First-principles data

Formula, Symmetry, System, Method, Remark, Result, lab value
orthorhombic NbRh(001) surface, Pmma, d_slab = 4.8 Å, r²SCAN, -, γ_surf 2.15 J m⁻², -
Ca2Zn2As3, P-1, "neutral Ca vacancy (10-fold site), 28-atom cell", HSE, -, theoretical max. energy gap near EF 0.616 eV; theoretical highest occupied to lowest unoccupied eigenvalue gap 0.000 eV, -
hexagonal MgCu2In, P63/mmc, -, HSE, -, average DOS within approximately ±0.4 eV of the Fermi level 0.251 states/eV per atom, -
Ca2Ag3Ga4Al, P-4m2, "neutral Ca vacancy, 30-atom cell", DFT-LDA, -, average DOS within approximately ±0.4 eV of the Fermi level 0.452 states/eV per atom, -
triclinic RbSbS2, P-1, "Cl_S center (site 1 of 4), site fraction 1/16", GGA-PBEsol, -, total spin magnetic moment of the cell 1 μB; largest on-site spin moment 0.238 μB, -
triclinic ScSeS(100) surface, P-1, d_slab = 7.4 Å, AM05, -, IP 4.27 eV, -
trigonal RuCu8Al3, P3m1, -, BEEF-vdW, -, average DOS within approximately ±0.4 eV of the Fermi level 0.380 states/eV per atom, -
Bi4Si3O12, I-43d, "V substituting for Bi, 1 in 8", DD-PBE0, doubtful, theoretical max. energy gap near EF 4.086 eV, "undoped Bi4Si3O12 (I-43d): optical gap 4.35 eV (single crystal, transmission cut-off wavelength)"
hexagonal Zr6ZnSb2, P-62m, -, GGA-PBEsol, without LO-TO splitting, highest-frequency Γ mode without LO–TO splitting 253 cm^-1, -
cubic NbMo2, Fd-3m, -, OFR2, -, ΔHf 0.10 eV per atom, -
GaAlS3, Pnma, -, HSE, -, V/N 21.0 Å3/atom, -
triclinic SnGe, P-1, "In_Sn center (site 2 of 3), site fraction 1/12", GGA-PBEsol, -, average DOS within approximately ±0.4 eV of the Fermi level 0.187 states/eV per atom, -